crystal  symmetry  system  experiment  theory  remark  result
Rb2CdO2 (rubidium cadmium oxide)  Pbcn, #60  -  a = 10.45 Å (X-ray diffraction, on the paper's own axes)  r²SCAN  -  a-axis lattice constant 10.61 Å; unit cell dimension b 6.394 Å; length of lattice vector c 6.294 Å; calculated density 4.907 g/cm^3; mean NN distance 2.434 Å; min. internuclear distance 2.202 Å
Ru3CoAgAl5  Cm  Ni substituting for Ru (next to 1 Ag, 7 Al, 2 Co and 4 Ru), 1 in 9  -  r²SCAN  -  a-axis lattice constant 14.51 Å; unit cell dimension b 3.082 Å; length of lattice vector c 6.361 Å; average bond length at the dopant site (14 nearest neighbors) 2.777 Å; volume change per atom -0.296 %
Rb2PdAgF6  I4/mmm  Ba substituting for Rb, 1 in 6  -  GGA-PBEsol  -  a-axis lattice constant 6.166 Å; length of lattice vector c 8.649 Å; average bond length at the dopant site (12 nearest neighbors) 2.916 Å; volume change per atom 1.754 %
ordered HgSn0.5Si0.5P2  I-4, #82  point defect Te_P, 1 of 16 replaced  -  r²SCAN  -  a-axis lattice constant 5.849 Å; length of lattice vector c 11.23 Å; average bond length at the dopant site (4 nearest neighbors) 2.824 Å; volume change per atom 3.313 %
open-framework Si (Si24)  Cmcm  Nb substituting for Si (site 2 of 3), 1 in 36  -  r²SCAN  -  a-axis lattice constant 3.825 Å; unit cell dimension b 10.75 Å; length of lattice vector c 12.80 Å; average bond length at the dopant site (4 nearest neighbors) 2.535 Å; volume change per atom 1.075 %
Pd4PtNiGe3 (palladium platinum nickel germanide)  P1, #1  -  -  r²SCAN  -  a-axis lattice constant 3.533 Å; unit cell dimension b 6.490 Å; length of lattice vector c 6.530 Å
Na  Im-3m  -  a = 4.29 Å (cubic)  r²SCAN  -  a-axis lattice constant 4.226 Å
intermetallic Y4Au3Zn  Pmm2, #25  -  -  r²SCAN  -  a-axis lattice constant 3.729 Å; unit cell dimension b 4.602 Å; length of lattice vector c 11.05 Å
tetragonal zircon BiVO4  I41/amd  In substituting for V, 1 in 6  -  GGA-PBEsol  -  a-axis lattice constant 7.233 Å; length of lattice vector c 6.545 Å; average bond length at the dopant site (4 nearest neighbors) 2.022 Å; volume change per atom 0.221 %
ordered InP0.8Sb0.2  -  (010)-oriented slab, slab thickness ca. 11 Å, Miller indices {110} referred to the underlying cubic lattice  -  GGA-PBEsol  -  a-axis lattice constant 4.244 Å; unit cell dimension b 5.994 Å; mean NN distance 2.561 Å; thickness between the outermost atoms 9.031 Å
LiAlPb2O6 (lithium aluminum lead oxide)  R3, #146  point defect Cd_Li, 1 of 4 replaced  -  r²SCAN  -  a-axis lattice constant 5.360 Å; length of lattice vector c 14.37 Å; average bond length at the dopant site (3 nearest neighbors) 2.188 Å; volume change per atom 4.050 %
zinc monoselenide (ZnSe)  R3m, #160  -  ZnSe (cubic, F-43m): density 5.3 g/cm³  r²SCAN  -  a-axis lattice constant 4.000 Å; length of lattice vector c 49.23 Å; calculated density 5.271 g/cm^3; mean NN distance 2.452 Å; min. internuclear distance 2.451 Å
intermetallic V3W6Cr2  -  (110)-oriented slab, thickness: approx. 8 Å, indexing: ordered cell  -  GGA-PBEsol  -  a-axis lattice constant 2.667 Å; unit cell dimension b 13.83 Å; mean NN distance 2.513 Å; thickness between the outermost atoms 7.376 Å
intermetallic ZrTl2Ga  Fmmm, #69  -  -  GGA-PBEsol  -  a-axis lattice constant 5.868 Å; unit cell dimension b 5.883 Å; length of lattice vector c 9.862 Å; calculated density 11.12 g/cm^3; mean NN distance 2.934 Å; average nearest-neighbor distance around Zr (CN = 12) 3.128 Å
UAsTe  P4/nmm  Bi substituting for Te, 1 in 8  -  GGA-PBEsol  -  a-axis lattice constant 4.083 Å; length of lattice vector c 8.616 Å; average bond length at the dopant site (5 nearest neighbors) 3.144 Å; volume change per atom 0.129 %
UNiSb2 (uranium nickel antimonide)  P4/nmm, #129  -  a = 4.322, c = 9.081 Å  GGA-PBEsol  -  a-axis lattice constant 4.298 Å; length of lattice vector c 8.892 Å; calculated density 10.92 g/cm^3; mean NN distance 2.793 Å; min. internuclear distance 2.586 Å
CaCu3O4 (calcium copper oxide)  Cmmm, #65  point defect Sb_Ca, 1 of 4 replaced  -  r²SCAN  -  a-axis lattice constant 5.446 Å; unit cell dimension b 10.90 Å; length of lattice vector c 3.333 Å; average bond length at the dopant site (8 nearest neighbors) 2.596 Å; volume change per atom 3.014 %
Ta2VO6  P42/mnm  Li substituting for V, 1 in 4  -  r²SCAN  not the ground state  a-axis lattice constant 4.746 Å; length of lattice vector c 9.122 Å; average bond length at the dopant site (6 nearest neighbors) 2.131 Å; volume change per atom -0.952 %
intermetallic AgCuZn2  R-3m, #166  -  -  GGA-PBEsol  -  a-axis lattice constant 2.749 Å; length of lattice vector c 25.66 Å; calculated density 8.966 g/cm^3; mean NN distance 2.602 Å; min. internuclear distance 2.553 Å
HfFeB4 (hafnium iron boride)  Cmmm, #65  -  -  r²SCAN  -  a-axis lattice constant 7.069 Å; unit cell dimension b 9.021 Å; length of lattice vector c 3.219 Å
Ta3W5C3N5  Pm  -  -  r²SCAN  -  a-axis lattice constant 7.561 Å; unit cell dimension b 3.336 Å; length of lattice vector c 7.972 Å
Ti3TaNb2Ru6  P-3m1  -  -  r²SCAN  -  a-axis lattice constant 4.402 Å; length of lattice vector c 10.80 Å
A15 elemental iron  -  -  Fe (bc cubic, Im-3m): density 7.86 g/cm³ (293 K)  r²SCAN  -  a-axis lattice constant 4.578 Å; calculated density 7.733 g/cm^3; mean NN distance 2.356 Å; min. internuclear distance 2.289 Å
intermetallic LaSc2Rh9  C2/m, #12  point defect Ni_Rh (12-fold site), 1 of 27 replaced  -  GGA-PBEsol  -  a-axis lattice constant 8.940 Å; unit cell dimension b 5.159 Å; length of lattice vector c 8.971 Å; average bond length at the dopant site (12 nearest neighbors) 2.781 Å; volume change per atom -0.531 %
CoAgCu2  R3m  -  -  r²SCAN  -  a-axis lattice constant 2.634 Å; length of lattice vector c 25.92 Å; calculated density 9.400 g/cm^3; mean NN distance 2.549 Å; min. internuclear distance 2.514 Å
Ti5In3  Cmmm  Ga substituting for In (next to 4 In and 8 Ti), 1 in 12  -  r²SCAN  -  a-axis lattice constant 8.355 Å; unit cell dimension b 8.480 Å; length of lattice vector c 4.148 Å; average bond length at the dopant site (12 nearest neighbors) 2.951 Å; volume change per atom -1.139 %
scandium oxide bromide (ScOBr)  -  2D sheet  -  GGA-PBEsol  -  a-axis lattice constant 3.524 Å; unit cell dimension b 3.935 Å; thickness between the outermost atoms 5.774 Å
La3AgO6 (lanthanum silver oxide)  P2/m, #10  -  -  r²SCAN  -  a-axis lattice constant 3.980 Å; unit cell dimension b 5.753 Å; length of lattice vector c 6.975 Å
intermetallic TbHg  Pm-3m, #221  -  a = 3.678 Å (diffraction)  GGA-PBEsol  -  a-axis lattice constant 3.689 Å; calculated density 11.89 g/cm^3; mean NN distance 3.195 Å; min. internuclear distance 3.195 Å
In2Al2BAs5  R3m  Hf substituting for In (site 2 of 2), 1 in 8  -  r²SCAN  -  a-axis lattice constant 4.017 Å; length of lattice vector c 50.03 Å; average bond length at the dopant site (4 nearest neighbors) 2.559 Å; volume change per atom -0.022 %
Sc2W2C3  C2/m  -  -  r²SCAN  -  a-axis lattice constant 10.97 Å; unit cell dimension b 3.184 Å; length of lattice vector c 5.456 Å; calculated density 9.051 g/cm^3; mean NN distance 2.122 Å; β angle of the conventional unit cell 108.1 deg
Hf2VPd2Ni2As4  Pm  Zn substituting for Pd (10-fold site), 1 in 6  -  r²SCAN  -  a-axis lattice constant 6.385 Å; unit cell dimension b 3.845 Å; length of lattice vector c 7.321 Å; average bond length at the dopant site (10 nearest neighbors) 2.817 Å; volume change per atom 0.424 %